First-principles data

Task: estimate the PET-OMAD-S (machine-learned potential) result for BaSrSeTe (R3m).
Answer: GH 21.99 GPa, VRH Young's modulus 54.83 GPa, elastic tensor component C11 61.77 GPa, elastic tensor component C12 19.76 GPa, elastic tensor component C13 25.68 GPa and elastic tensor component C33 59.23 GPa

Q: What does vdW-DF-cx give for ordered Sn₀.₅Ge₀.₁₂₅Si₀.₃₇₅ (P1)?
A: The N(E) within ~0.4 eV of EF is 0.098 states/eV per atom.

Q: What does DFT (PBEsol) give for Cu2Ag2Al3 (P1)?
A: The atomic volume is 14.5 A^3/atom.

Q: What does DFT (r2SCAN) give for TiTa (Cmmm)?
A: The ΔHf is 0.09 eV atom⁻¹.

Q: What does r2SCAN+D3(BJ)-ATM give for palladium(IV) fluoride (Cmce)?
A: The atomic volume is 12.0 A^3/atom.
When PdF4 (Fdd2) is measured, the volume is 12.57 Å³/atom (diffraction).

Task: estimate the optB88-vdW result for a neutral scandium interstitial in Sc₂Pt₄AlSi₃ (P4̄m2) (vs. pure elements, 40 atoms/cell) (remark: doubtful: it includes the strain energy of another functional's geometry).
Answer: E_form 2.26 eV

Task: estimate the DFT (PBEsol) result for Bi₂Ge₂O₇ (C2/m).
Answer: electron effective mass 0.53 m0

Task: estimate the DFT (PBEsol) result for Ru₃PtGeSi₃ (P4mm).
Answer: atomic volume 13.1 A^3/atom

Task: estimate the DFT (LDA) result for zinc incorporated on the nickel sublattice in Ti₄NiCu (P4/mmm) (sublattice concentration 1/4).
Answer: N(E) within ~0.4 eV of EF 0.820 states/eV per atom

Task: estimate the DFT (r2SCAN) result for tellurium incorporated on the boron sublattice (site 2 of 3) in yttrium tetraboride (P4/mbm) (sublattice concentration 1/32).
Answer: substitution energy E_sub 5.48 eV

Task: estimate the DFT (LDA) result for a film, in (010) orientation, of Co₂Pt₂NiAl (film thickness ~7 Å, plane indexed on the ordered lattice, Ru replacing the outermost Al atoms).
Answer: net spin moment 0.78 μB/atom

Q: What does DFT (r2SCAN) give for ordered Ga₀.₅Al₀.₅P₀.₅As₀.₅ (112̄0) (P3m1) (film 5.9 angstroms in thickness)?
A: The theoretical electronic band gap is 1.22 eV.

Q: What does DFT (r2SCAN) give for Nb₂Fe₃Co (R3̄m)?
A: The N(E) within ~0.4 eV of EF is 0.960 states/eV per atom, the spin polarisation in the vicinity of the Fermi level is 13.49 % and the maximum site-projected spin moment is 2.582 μB.

Task: estimate the DFT (r2SCAN) result for Br substituting for Te (site 3 of 4) in Mg3Zn5Se4Te4 (Pm) (1 in 8).
Answer: lattice constant a 10.14 Å, unit cell dimension b 4.286 Å, unit-cell edge length c 10.13 Å, average distance from the impurity site to the 4 nearest atoms 2.925 Å and relative variation of the volume per atom 1.211 %

Q: What does DFT (PBEsol) give for a (001)-oriented surface of rubidium pentafluoroantimonate(III) (Cmcm) (film 10.2 angstroms in thickness)?
A: The E_vac − E_CBM is 1.80 eV.

Task: estimate the hybrid DFT (HSE06) result for a neutral carbon vacancy in WMoC (P3̄m1) (periodic cell with 24 atoms).
Answer: N(E) within ~0.4 eV of EF 0.371 states/eV per atom